{"formula": "ZrTaWSi6", "sg": "P2", "case": "+1.5% uniaxial strain along [010]", "xc": "DFT (PBEsol)", "lattice constant a [Å]": 4.755, "lattice constant b [Å]": 6.682, "lattice constant c [Å]": 4.769, "density [g/cm³]": 7.857, "mean distance to the nearest neighbour [Å]": 2.580, "shortest distance from W to its first shell of neighbours [Å]": 2.587}
{"formula": "tetragonal Sc5In2N7", "sg": "I4/mmm, tetragonal", "case": "(110) biaxial strain, ε = -1%", "xc": "DFT (PBE)", "lattice constant a [Å]": 3.224, "lattice constant c [Å]": 31.91, "density [g/cm³]": 5.533, "mean distance to the nearest neighbour [Å]": 2.234, "shortest distance from In to its first shell of neighbours [Å]": 2.260, "longest distance from In to its first shell of neighbours [Å]": 2.346}
{"formula": "tetragonal RuAl2", "sg": "I4/mmm, tetragonal", "case": "5 GPa", "xc": "DFT (PBEsol)", "lattice constant a [Å]": 3.100, "lattice constant c [Å]": 8.354, "density [g/cm³]": 6.414, "mean distance to the nearest neighbour [Å]": 2.566, "shortest distance from Al to its first shell of neighbours [Å]": 2.566, "longest distance from Al to its first shell of neighbours [Å]": 3.100, "experimental value": "RuAl2 (Fddd) at ambient pressure: density 6.206 g/cm³ (X-ray)"}
{"formula": "B2 IrAl", "case": "6 GPa", "xc": "DFT (PBE)", "lattice constant a [Å]": 2.991, "density [g/cm³]": 13.60, "mean distance to the nearest neighbour [Å]": 2.591, "shortest distance from Ir to its first shell of neighbours [Å]": 2.591, "longest distance from Ir to its first shell of neighbours [Å]": 2.591, "change in volume [%]": -2.425, "experimental value": "IrAl (Pm-3m) at ambient pressure: a = 2.983 Å (powder); IrAl (Pm-3m) at ambient pressure: density 13.709 g/cm³ (X-ray)"}
{"formula": "cubic nickel orthosilicate (Ni2SiO4)", "sg": "Fd-3m, cubic", "case": "FM state", "xc": "DFT (PBE)", "lattice constant a [Å]": 8.137, "density [g/cm³]": 5.165, "mean distance to the nearest neighbour [Å]": 1.796, "experimental value": "Ni2SiO4 (spinel, Fd-3m): a = 8.044 Å (single crystal, single-crystal X-ray diffraction); Ni2SiO4 (γ (spinel), Fd-3m): density 5.348 g/cm³ (296 K, X-ray diffraction)"}
{"formula": "monoclinic cobalt monogermanide", "sg": "C2/m, monoclinic", "case": "(001) biaxial strain, ε = -1.2%", "xc": "DFT (PBEsol)", "lattice constant a [Å]": 11.39, "lattice constant b [Å]": 3.668, "lattice constant c [Å]": 4.903, "density [g/cm³]": 8.654, "mean distance to the nearest neighbour [Å]": 2.351, "shortest distance from Ge to its first shell of neighbours [Å]": 2.332, "experimental value": "CoGe (C2/m): a = 11.65, b = 3.807, c = 4.945 Å (on the paper's own axes); unstrained CoGe (Ni3Sn4 type, C2/m): density 8.24 g/cm³ (pycnometric)"}
{"formula": "Mg5ZnO6", "sg": "Cmmm", "xc": "DFT (PBEsol)", "lattice constant a [Å]": 4.221, "lattice constant b [Å]": 12.67, "lattice constant c [Å]": 4.221, "density [g/cm³]": 4.163, "mean distance to the nearest neighbour [Å]": 2.102, "shortest distance from Mg to its first shell of neighbours [Å]": 2.094}
{"formula": "rhombohedral Sn5SSe4", "sg": "R-3m, rhombohedral", "case": "(0001) biaxial strain, ε = +1%", "xc": "DFT (PBEsol)", "lattice constant a [Å]": 4.220, "lattice constant c [Å]": 50.56, "density [g/cm³]": 6.016, "mean distance to the nearest neighbour [Å]": 2.954, "shortest distance from Sn to its first shell of neighbours [Å]": 2.898, "longest distance from Sn to its first shell of neighbours [Å]": 2.980}
{"formula": "monoclinic CuZr", "sg": "Cm, monoclinic", "case": "(001) biaxial strain, ε = +1.5%", "xc": "DFT (PBE)", "lattice constant a [Å]": 6.624, "lattice constant b [Å]": 8.410, "lattice constant c [Å]": 5.239, "density [g/cm³]": 7.225, "mean distance to the nearest neighbour [Å]": 2.665, "shortest distance from Zr to its first shell of neighbours [Å]": 2.678, "experimental value": "unstrained CuZr (amorphous, metallic glass): density 7.33 g/cm³"}
{"formula": "triclinic Na3Mn2FeO6", "sg": "P-1, triclinic", "xc": "PBE+U", "lattice constant a [Å]": 2.954, "lattice constant b [Å]": 6.421, "lattice constant c [Å]": 7.461}
{"formula": "tetragonal hafnium oxide", "case": "(001) biaxial strain, ε = +1.6%", "xc": "DFT (PBEsol)", "lattice constant a [Å]": 3.609, "lattice constant c [Å]": 5.100, "density [g/cm³]": 10.52, "mean distance to the nearest neighbour [Å]": 2.073, "shortest distance from Hf to its first shell of neighbours [Å]": 2.073, "longest distance from Hf to its first shell of neighbours [Å]": 2.073, "experimental value": "unstrained HfO2 (phase not stated): density 10.01 g/cm³"}
{"formula": "monoclinic Zr4Cr3N7", "sg": "C2/m, monoclinic", "case": "uniaxial strain ∥ [100]: -3%", "xc": "DFT (PBEsol)", "lattice constant a [Å]": 9.390, "lattice constant b [Å]": 4.460, "lattice constant c [Å]": 7.028, "density [g/cm³]": 7.043, "mean distance to the nearest neighbour [Å]": 2.090, "shortest distance from Zr to its first shell of neighbours [Å]": 2.165}
{"formula": "trigonal Mg2Zn2S3Se", "sg": "P3m1, trigonal", "case": "(0001) biaxial strain, ε = +0.8%", "xc": "DFT (PBEsol)", "lattice constant a [Å]": 3.975, "lattice constant c [Å]": 12.78, "density [g/cm³]": 3.365, "mean distance to the nearest neighbour [Å]": 2.395, "shortest distance from S to its first shell of neighbours [Å]": 2.323, "longest distance from S to its first shell of neighbours [Å]": 2.458}
{"formula": "monoclinic MnVSi2", "sg": "P21, monoclinic", "xc": "DFT (PBEsol)", "lattice constant a [Å]": 4.578, "lattice constant b [Å]": 4.588, "lattice constant c [Å]": 4.579, "density [g/cm³]": 5.598, "mean distance to the nearest neighbour [Å]": 2.312, "β of the conventional cell [°]": 91.32}
{"formula": "monoclinic Be5Fe2Al4", "sg": "C2/m, monoclinic", "case": "(001) biaxial strain, ε = +2.4%", "xc": "DFT (PBE)", "lattice constant a [Å]": 7.716, "lattice constant b [Å]": 4.477, "lattice constant c [Å]": 7.727, "density [g/cm³]": 3.401, "mean distance to the nearest neighbour [Å]": 2.338, "shortest distance from Al to its first shell of neighbours [Å]": 2.484}
{"formula": "monoclinic Hf3NbC2N2", "sg": "Cm, monoclinic", "xc": "DFT (PBE)", "lattice constant a [Å]": 10.71, "lattice constant b [Å]": 3.220, "lattice constant c [Å]": 5.578, "density [g/cm³]": 11.92, "mean distance to the nearest neighbour [Å]": 2.249, "β of the conventional cell [°]": 99.97}
{"formula": "tetragonal ZrSnSe4", "sg": "P-4m2, tetragonal", "xc": "DFT (PBEsol)", "lattice constant a [Å]": 4.578, "lattice constant c [Å]": 6.999, "density [g/cm³]": 5.952, "mean distance to the nearest neighbour [Å]": 2.659}
{"formula": "trigonal ZrSn4S10", "sg": "P-3m1, trigonal", "xc": "PBE+D3(BJ)", "lattice constant a [Å]": 3.660, "lattice constant c [Å]": 28.91, "density [g/cm³]": 4.390, "mean distance to the nearest neighbour [Å]": 2.577, "shortest distance from Zr to its first shell of neighbours [Å]": 2.563, "longest distance from Zr to its first shell of neighbours [Å]": 2.563}
{"formula": "monoclinic SrZrC4", "sg": "C2/m, monoclinic", "xc": "DFT (PBEsol)", "lattice constant a [Å]": 7.294, "lattice constant b [Å]": 3.561, "lattice constant c [Å]": 7.176, "density [g/cm³]": 4.580, "mean distance to the nearest neighbour [Å]": 1.690, "β of the conventional cell [°]": 118.0}
{"formula": "trigonal MgZnO2", "sg": "P3m1, trigonal", "case": "16 GPa", "xc": "DFT (PBEsol)", "lattice constant a [Å]": 3.372, "lattice constant c [Å]": 4.150, "density [g/cm³]": 4.944, "mean distance to the nearest neighbour [Å]": 1.947, "shortest distance from Zn to its first shell of neighbours [Å]": 1.947, "longest distance from Zn to its first shell of neighbours [Å]": 2.075}
{"formula": "tetragonal scandium niobate (ScNbO4)", "sg": "P-4m2, tetragonal", "xc": "DFT (PBE)", "lattice constant a [Å]": 3.512, "lattice constant c [Å]": 5.256, "density [g/cm³]": 5.170, "mean distance to the nearest neighbour [Å]": 2.012}
{"formula": "hexagonal ZrNi3C4", "sg": "P63/m, hexagonal", "xc": "DFT (PBE)", "lattice constant a [Å]": 7.984, "lattice constant c [Å]": 2.708}
{"formula": "KNaVF6", "sg": "F-43m", "xc": "DFT (PBEsol)", "lattice constant a [Å]": 8.226, "density [g/cm³]": 2.709, "mean distance to the nearest neighbour [Å]": 2.016, "shortest distance from Na to its first shell of neighbours [Å]": 2.260, "longest distance from Na to its first shell of neighbours [Å]": 2.260}
{"formula": "orthorhombic SnGe3Si2N8", "sg": "Imm2, orthorhombic", "case": "(001) biaxial strain, ε = -1%", "xc": "DFT (PBEsol)", "lattice constant a [Å]": 5.738, "lattice constant b [Å]": 5.780, "lattice constant c [Å]": 8.315, "density [g/cm³]": 6.080, "mean distance to the nearest neighbour [Å]": 1.912, "shortest distance from Si to its first shell of neighbours [Å]": 1.878}
{"formula": "BaFe2TiO6", "sg": "R3", "case": "+1% uniaxial strain along [0001]", "xc": "DFT (r2SCAN)", "lattice constant a [Å]": 5.331, "lattice constant c [Å]": 14.44, "density [g/cm³]": 5.507, "mean distance to the nearest neighbour [Å]": 2.013, "shortest distance from O to its first shell of neighbours [Å]": 1.922, "longest distance from O to its first shell of neighbours [Å]": 2.197}
{"formula": "Li3Mn4FeO8", "sg": "P-1", "xc": "PBE+U", "lattice constant a [Å]": 5.984, "lattice constant b [Å]": 5.987, "lattice constant c [Å]": 6.123}
{"formula": "Ir11Ni", "sg": "P-6m2", "case": "at 6 GPa", "xc": "DFT (PBE)", "lattice constant a [Å]": 2.720, "lattice constant c [Å]": 26.32, "density [g/cm³]": 21.39, "mean distance to the nearest neighbour [Å]": 2.682, "shortest distance from Ir to its first shell of neighbours [Å]": 2.575, "longest distance from Ir to its first shell of neighbours [Å]": 2.729}
{"formula": "MgLaTl", "sg": "P-62m", "case": "-1.6% uniaxial strain along [11-20]", "xc": "DFT (PBEsol)", "lattice constant a [Å]": 7.738, "lattice constant c [Å]": 4.810, "density [g/cm³]": 7.416, "mean distance to the nearest neighbour [Å]": 3.079, "shortest distance from Mg to its first shell of neighbours [Å]": 2.963, "longest distance from Mg to its first shell of neighbours [Å]": 3.757, "experimental value": "unstrained MgLaTl (P-62m): a = 7.813, c = 4.778 Å (diffraction)"}
{"formula": "tetragonal Ag2NiSn", "sg": "P4/nmm, tetragonal", "xc": "DFT (PBEsol)", "lattice constant a [Å]": 4.155, "lattice constant c [Å]": 7.481, "density [g/cm³]": 10.11, "mean distance to the nearest neighbour [Å]": 2.698, "shortest distance from Ni to its first shell of neighbours [Å]": 2.600, "longest distance from Ni to its first shell of neighbours [Å]": 2.938}
{"formula": "W2S3Se", "case": "freestanding sheet", "xc": "DFT (PBEsol)", "lattice constant a [Å]": 3.176, "lattice constant b [Å]": 5.496, "mean distance to the nearest neighbour [Å]": 2.418, "height between the outermost atoms [Å]": 3.290, "shortest distance from S to its first shell of neighbours [Å]": 2.393, "longest distance from S to its first shell of neighbours [Å]": 2.406}
{"formula": "orthorhombic ThCr2B6", "sg": "Immm, orthorhombic", "case": "uniaxial strain ∥ [001]: -2%", "xc": "DFT (r2SCAN)", "lattice constant a [Å]": 3.114, "lattice constant b [Å]": 6.591, "lattice constant c [Å]": 8.174, "density [g/cm³]": 7.934, "mean distance to the nearest neighbour [Å]": 1.938, "shortest distance from Th to its first shell of neighbours [Å]": 2.835, "experimental value": "ThCr2B6 (Immm): a = 3.158, b = 6.591, c = 8.364 Å (X-ray diffraction, on the paper's own axes)"}
{"formula": "orthorhombic BaZn2", "sg": "Imma, orthorhombic", "case": "(001) biaxial strain, ε = -2%", "xc": "DFT (PBE)", "lattice constant a [Å]": 4.467, "lattice constant b [Å]": 7.611, "lattice constant c [Å]": 10.03, "density [g/cm³]": 5.223, "mean distance to the nearest neighbour [Å]": 2.876, "shortest distance from Ba to its first shell of neighbours [Å]": 3.549}